According to r²SCAN, TiNbGe2 (titanium niobium germanide) (Cmmm, no. 65) (pressure: 7.5 GPa) has an atomic volume of 15.6 Å³/atom.
According to LDA, W3ReSe8 (tungsten rhenium selenide) (P-6m2, no. 187) has a net magnetic moment μ of 0.00 Bohr magnetons per atom.
At the MACE-MPA-0 (machine-learned potential) level, ordered Cd0.5Hg0.5S0.5Se0.5 (P3m1, no. 156) shows an elastic tensor component C44 of 11.58 GPa, an isotropic Poisson ratio (VRH) of 0.357, a polycrystalline longitudinal sound velocity of 3.169 km/s, a transverse elastic wave velocity in the polycrystal of 1.495 km/s and a θD from the mean sound velocity of 163.7 K.
At the PET-OMAD-S (machine-learned potential) level, ordered Ga0.5In0.5N (P3m1, no. 156) shows a formation energy per atom of -0.24 eV per atom.
At the PET-OMAD-S (machine-learned potential) level, HfMoN2 (hafnium molybdenum nitride) (C2/m, no. 12) shows a lowest zone-center optical phonon frequency (negative if imaginary) of 94.15 cm^-1.
At the LDA level, TeSe (P3221, no. 154) (+1.6% biaxial strain parallel to (0001), zero out-of-plane strain) (remark: without LO-TO splitting) shows a top zone-centre optical mode of 172 cm^-1.
At the GGA-PBE level, Mn2HfSnO6 (R3) shows a maximum atom-resolved spin moment of 4.393 μ_B.
According to rVV10, SnZrS2Te2 (P-6m2) has a lowest zone-center optical phonon frequency (negative if imaginary) of -97.75 cm^-1.
At the GGA-PBE level, GaSbAs2 (R3m, no. 160) (lattice fixed to that of GaAlAs2) shows a lowest zone-center optical phonon frequency (negative if imaginary) of 42.84 cm^-1.
According to vdW-DF-cx, In4GeTe7 (P-3m1, no. 164) has a calculated bandgap energy of 0.00 eV.
At the GGA-PBEsol level, intermetallic TiTaAl6 (P4/mmm, no. 123) shows a total density of states (TDOS) at EF of 0.264 states/eV per atom.
According to GGA-PBEsol, NaCu3O2 (sodium copper oxide) (R-3m, no. 166) (pressure: 2.5 GPa) has a unit cell dimension a of 5.957 Å, a unit-cell parameter c of 8.123 Å, a ρ of 4.901 g/cm³, a mean nearest-neighbor separation of 1.865 Å, a shortest Na–X distance (X in the first shell) of 2.154 Å and a longest Na bond length in the first coordination shell of 2.154 Å.
At the GGA-PBE level, In3AsSb2 (I-4m2, no. 119) (+2.25% (001) biaxial strain) (remark: without LO-TO splitting) shows a top zone-centre optical mode of 184 cm^-1.
According to PET-MAD-S 1.6 (machine-learned potential), PbCd2F6 (I4/mmm) has a bulk modulus of 96 GPa.
According to GGA-PBE, NaLi2Bi3S6 (sodium lithium bismuth sulfide) (C2/m, no. 12) (-1.5% (010) biaxial strain) has a unit cell dimension a of 6.860 Å, a b of 12.15 Å, a unit-cell parameter c of 6.803 Å, a ρ of 5.327 g/cm³, a mean nearest-neighbor separation of 2.753 Å and a shortest S–X distance (X in the first shell) of 2.728 Å.
According to r²SCAN, silver chromium disulfide (R3m, no. 160) (moments aligned ferromagnetically) has a net magnetic moment μ of 0.75 Bohr magnetons per atom.
At the GGA-PBE level, Sr4HgCdGe2 (R-3m) (-2% biaxial strain in the (11-20) plane) shows an atomic volume of 30.4 Å³/atom.
At the revPBE level, Heusler FeCo2In shows an atomic volume of 13.6 Å³/atom. Measurements on it find a volume of 11.67 Å³/atom (diffraction).
At the GGA-PBEsol level, Cu2BiGaO4 (P-3m1) shows an elastic tensor component C13 of 115.4 GPa, an elastic tensor component C33 of 361.5 GPa, an elastic tensor component C44 of 17.61 GPa, an isotropic Poisson ratio (VRH) of 0.395, a polycrystalline longitudinal sound velocity of 4.576 km/s and a transverse elastic wave velocity in the polycrystal of 1.905 km/s.
At the PET-OMat-S (machine-learned potential) level, RuV4TaO12 (ruthenium vanadium tantalum oxide) (Cmmm, no. 65) shows a lowest zone-center optical phonon frequency (negative if imaginary) of -237.1 cm^-1.
According to rev-vdW-DF2, ordered InP0.5Sb0.5 (R-3m, no. 166) has a DOS near EF (about ±0.2 eV) of 0.498 states/eV per atom and an average vF of 7.778 10⁵ m/s.
At the LDA level, TiNbSi2 (Pmmm) (+3% uniaxial strain along [010]) (remark: without LO-TO splitting) shows a top zone-centre optical mode of 398 cm^-1.
At the MACE-MPA-0 (machine-learned potential) level, Ta6NbC7 (tantalum niobium carbide) (Immm, no. 71) shows an atomic volume of 11.2 Å³/atom.
At the GGA-PBEsol level, Hf2WVO8 (hafnium tungsten vanadium oxide) (Cmmm, no. 65) shows a net magnetic moment μ of 0.24 Bohr magnetons per atom.